DFT results

Crystal & Space group & Case & observed & Method & Calculated bandgap energy [eV] \\
\hline
Cu$_{2}$NiSiO$_{4}$ & P2/m & -1.6% [001] uniaxial strain & - & DFT-HSE06 & 3.12 \\
Y$_{5}$Co$_{4}$Cu & P4/mmm & same cell size and shape as Sc$_{5}$Co$_{4}$Cu & - & DFT-r2SCAN & 0.00 \\
Ti2TaCu & P4/mmm & - & - & DFT-HSE06 & 0.00 \\
MgBi$_{4}$O$_{8}$ & P$\bar{1}$ & under biaxial strain of -1% in the (001) plane & - & evGW0@r2SCAN & 2.35 \\
Cu2SiS3 & Cmc21 & - & Cu2SiS3 (Cc): band gap = 2.56 eV (powder) & DFT (LDA) & 1.19 \\
MgNb$_{2}$Ni$_{3}$ & P4/mmm & - & - & DFT-PBEsol & 0.00 \\
CaLaAu$_{2}$ & Fm$\bar{3}$m & - & - & DFT-PBEsol & 0.00 \\
Li$_{2}$CdThTe$_{4}$ & P2/m & - & - & DFT-HSE06 & 1.34 \\
ZnSiAs$_{2}$ & R3m & pressure: 4.5 GPa & ZnSiAs2 (chalcopyrite, I-42d) at ambient pressure: band gap = 1.7 eV (298 K) & MGGAC & 0.00 \\
SiSe$_{2}$ & Pa$\bar{3}$ & - & SiSe2 (phase not stated): band gap = 2.4 eV & rev-vdW-DF2 & 0.00 \\
Rb3La3S3Te2Se & Cm & - & - & DFT-HSE06 & 2.68 \\
TiTa$_{2}$AlC$_{2}$ & P6$_{3}$/mmc & same cell size and shape as TiMo$_{2}$AlC$_{2}$ & - & LAK & 0.00 \\
MgVI$_{4}$ & R$\bar{3}$m & - & - & rVV10 & 1.24 \\
Sc$_{2}$InN & P6$_{3}$/mmc & same cell size and shape as Y$_{2}$InN & - & DFT-r2SCAN & 0.00 \\
Si4C3Ge & P-43m & at 4 GPa & - & DFT-PBEsol & 0.00 \\
SrBiBS$_{4}$ & C2/m & - & - & DFT (LDA) & 1.68 \\
Ti$_{2}$GaGe$_{3}$ & Amm2 & under biaxial strain of +2.4% in the (001) plane & - & mBEEF & 0.00 \\
Mg3CdTe4 & P-43m & - & Mg3CdTe4 (alloy, F-43m): band gap = 2.8 eV (film) & DFT-HSE06 & 2.70 \\
V$_{2}$ZnN & P6$_{3}$/mmc & - & - & DFT-PBEsol & 0.00 \\
Te$_{2}$As$_{2}$S & R$\bar{3}$m & - & - & HSE06+D3 & 1.01 \\
Ti$_{2}$V & Cmcm & - & - & DFT (LDA) & 0.00 \\
LaLuScAu$_{3}$ & I4/mmm & - & - & DFT (LDA) & 0.00 \\
Zr$_{2}$VCN$_{2}$ & Cm & - & - & PBEsol+DMFT & 0.00 \\
CdAl$_{2}$Te$_{4}$ & P$\bar{4}$2m & - & - & B3LYP & 2.55 \\
ZnSiN2 & I-42d & at 4.5 GPa & - & DFT-r2SCAN & 3.81 \\
Sc2AlN3 & C2/m & +0.75% shear strain between [010] and [100] & - & DFT (LDA) & 0.25 \\
Ga6PAs4Sb & P3m1 & - & - & HISS & 0.74 \\
Tl2ThSnS4 & P2/m & - & - & DFT-r2SCAN & 1.14 \\
CaLaAuCu & F-43m & - & - & r2SCAN+D3(BJ) & 0.00 \\
Nb$_{3}$C$_{2}$ & R3m & - & - & v2-sregTM & 0.00 \\
Tl$_{2}$TaSI$_{5}$ & I4mm & - & - & DFT-HSE06 & 1.76 \\
Ag$_{3}$VSSe$_{3}$ & R3m & - & - & DFT-r2SCAN & 0.74 \\